compound	symmetry	system	measured	method	remark	result
orthorhombic MoPbO₃Se	Amm2	-	-	DFT-PBE	doubtful: it includes the strain energy of another functional's geometry	formation energy -1.19 eV/atom
α-Hf	-	-	-	DFT-PBE	-	lowest optical phonon at the zone centre (negative if imaginary) 81.11 cm⁻¹
cubic PbHfO3	Pm-3m	at 4 GPa, started as Pm-3m	PbHfO3 (Pbam) at ambient pressure: volume 14.10 Å³/atom (100 K, diffraction)	DFT-PBEsol	-	volume 13.6 Å³/atom
alpha-Sr₃P₂O₈	R3̄m	+2% [112̄0] uniaxial strain	-	DFT (r2SCAN)	-	mean transverse strain -0.516 %
Heusler InCu₂Lu	Fm3̄m	external pressure of 15 GPa	InCu2Lu (Fm-3m) at ambient pressure: volume 17.24 Å³/atom (diffraction)	PET-MAD-S 1.6 (machine-learned potential)	-	volume 15.2 Å³/atom
orthorhombic PbTiCa₂O₆	Amm2	-	-	DFT (r2SCAN)	doubtful	hole mass (harmonic mean over directions) 0.962 m_e
α-NaS	P-62m	-	NaS (R-3m): volume 26.23 Å³/atom (diffraction)	PET-OMAD-S (machine-learned potential)	-	volume 22.2 Å³/atom
cubic TaNbSrKO₆	F4̄3m	-	-	MACE-MPA-0 (machine-learned potential)	-	longitudinal speed of sound in a polycrystal 6.828 km/s; transverse speed of sound in a polycrystal 3.815 km/s; elastic Debye temperature 532.8 K
cubic AlGe₂TaO₆	Fm3̄m	external pressure of 5 GPa	-	DFT (LDA)	-	hole mass (harmonic mean over directions) 0.395 m_e
monoclinic Ni₂PtFe	P2/m	-	-	MACE-MPA-0 (machine-learned potential)	-	volume 12.6 Å³/atom
zincblende SnC	-	-	-	WC	-	shear modulus (Hill average) 83.60 GPa; Young's modulus (Hill average) 204.3 GPa; elastic constant C11 196.2 GPa; elastic constant C12 85.35 GPa; elastic constant C44 110.2 GPa
cubic Si₅C₃	P4̄3m	under biaxial strain of -3% in the (001) plane	-	DFT-PBE	-	density 2.991 g/cm³; mean distance to the nearest neighbour 1.972 Å; shortest distance from C to its first shell of neighbours 1.942 Å; longest distance from C to its first shell of neighbours 1.956 Å; strain normal to the (001) plane 2.147 %